Compound; Symmetry; Case; Method; Remark; Result; expt.
tetragonal PtIn2(101); I4/mcm, #140; 4.2 Å thick film; DFT-PBEsol; -; surface energy 0.90 J/m²; -
tetragonal In4AlP5; I-4m2, #119; -; PET-OMAD-S (machine-learned potential); -; formation energy -0.27 eV per atom; -
orthorhombic Ru3B(110); Cmcm, #63; 5.3 Å thick film; r2SCAN+D3(BJ)-ATM+SOC; -; work function 4.38 eV; -
tetragonal Y2AgGa9; P4/mmm, #123; neutral H interstitial defect, 24 atoms per supercell; BEEF-vdW; -; density of states within about 0.4 eV of the Fermi level 0.331 states/eV per atom; -
tetragonal PdGa5; I4/mcm, #140; -; DFT (LDA); doubtful; density of states within about 0.4 eV of the Fermi level 0.256 states/eV per atom; -
triclinic InGa3Al4Sb4As4; P1, #1; -; hybrid DFT (HSE06); -; mean distance from Sb to its 4 nearest neighbours 2.649 Å; -
orthorhombic Ta5Au(100); Cmmm, #65; 6.9 Å thick film; DFT-PBEsol; -; density of states within about 0.2 eV of the Fermi level 1.058 states/eV per atom; -
rhombohedral Y3C2(11-20); R-3m, #166; 9.0 Å thick film; AM05; -; work function 1.92 eV; -
BaCuAs; I41md; (110) surface, 7.8 Å film; HISS; doubtful: it includes the strain energy of another functional's geometry; surface energy 0.61 J/m²; -
tetragonal YRhAu2(100); I-4m2, #119; 10.4 Å thick film; DFT-PBEsol; -; density of states within about 0.2 eV of the Fermi level 0.500 states/eV per atom; -
monoclinic RbTlIn2I4; P2/m, #10; Tl-site Hg, 1/4 substitution; DFT (r2SCAN); -; "calculated widest gap near the Fermi level 1.858 eV; calculated gap between filled and empty levels 0.000 eV"; -
TiPdGe; P31m; Ta substituting for Ti, 1 in 9; DFT-PBEsol; -; density of states within about 0.4 eV of the Fermi level 0.598 states/eV per atom; -
monoclinic Ir8Rh2Co(100); C2/m, #12; 13.2 Å thick film; hybrid DFT (HSE06); -; magnetic moment 0.27 μB per atom; -
trigonal EuCd2Sb2(10-11); P-3m1, #164; 10.7 Å thick film; hybrid DFT (HSE06); -; ionization energy 4.04 eV; -
Fr4HfTe4; I-42m; -; hybrid DFT (HSE06); -; electron effective mass 0.39 electron masses; -
tetragonal RuCo4Al5; P4/mmm, #123; -; DFT (r2SCAN); -; volume 11.7 Å³ per atom; -
Sr2PdCuAs2; P-6m2; -; DFT-PBEsol; -; lowest optical phonon at the zone centre (negative if imaginary) 70.46 cm⁻¹; -
Ni2Sn3; -; film with its surfaces parallel to the (0001) planes, about 12 Å thick, with germanium in place of the outermost tin; DFT (LDA); -; work function 4.54 eV; -
cubic Mg3CdS4; P-43m, #215; S-site Se, 1/16 substitution; r2SCAN+D3(BJ); -; substitution energy 0.48 eV; -
monoclinic Ti4CoAl3; Cm, #8; Co-site Ir, 1/5 substitution; BEEF-vdW; doubtful: it includes the strain energy of another functional's geometry; substitution energy -1.13 eV; -
tetragonal PdCrO4(100); I41md, #109; 9.5 Å thick film; hybrid DFT (HSE06); doubtful: it includes the strain energy of another functional's geometry; surface energy 0.88 J/m²; -
Cs2GeBr6; Fm-3m; (110) surface, 15.1 Å film; DFT-PBEsol; -; ionization energy 6.35 eV; -
chalcopyrite CuTlS2; -; neutral S vacancy, 32-atom cell, chemical potentials of the pure elements; PBEsol+D3; doubtful: it includes the strain energy of another functional's geometry; formation energy 1.55 eV; -
BaGeOsO6; P312; neutral Ge interstitial, 27-atom cell, from the pure elements; DFT (r2SCAN); -; formation energy -0.95 eV; -
orthorhombic Bi4O4TeS; Cmmm, #65; -; DFT (r2SCAN); -; "density 9.171 g/cm³; mean distance to the nearest neighbour 2.529 Å; lattice constant a 5.549 Å; lattice constant b 12.46 Å; lattice constant c 5.550 Å; mean distance from S to its 20 nearest neighbours 3.593 Å"; -
Ca3Ag3As2P; P-62m; -; DFT (LDA); -; bulk modulus 80 GPa; -
tetragonal Rh3CoGa4(110); P4/mmm, #123; 6.3 Å thick film; DFT (r2SCAN); -; "mean distance to the nearest neighbour 2.528 Å; distance between the film's outermost nuclei 4.398 Å; shortest distance between two atoms 2.438 Å"; -
SrEu2Ag6Si6; Fmmm; -; DFT-PBEsol; -; "density 7.060 g/cm³; mean distance to the nearest neighbour 2.598 Å; lattice constant a 6.026 Å; lattice constant b 10.46 Å; lattice constant c 18.02 Å; mean distance from Eu to its 16 nearest neighbours 3.291 Å"; -
orthorhombic Ag7Sn; Immm, #71; -; DFT-PBEsol; -; "lattice constant a 5.808 Å; lattice constant b 5.818 Å; lattice constant c 8.206 Å; density 10.47 g/cm³; mean distance to the nearest neighbour 2.904 Å; mean distance from Sn to its 12 nearest neighbours 2.905 Å"; -
orthorhombic Al2MnWO8; Cmmm, #65; neutral O vacancy (next to 1 Al, 1 Mn and 1 W), 48 atoms per supercell; r2SCAN+rVV10; -; "calculated widest gap near the Fermi level 0.524 eV; calculated gap between filled and empty levels 0.256 eV"; -
cubic TiS2; Fd-3m, #227; -; SG4; -; volume 18.4 Å³ per atom; TiS2 (C2/m): volume 39.12 Å³/atom (diffraction)
C15 TiCo2; Fd-3m; Hf substituting for Ti, 1 in 8; DFT-PBEsol; -; substitution energy -0.17 eV; -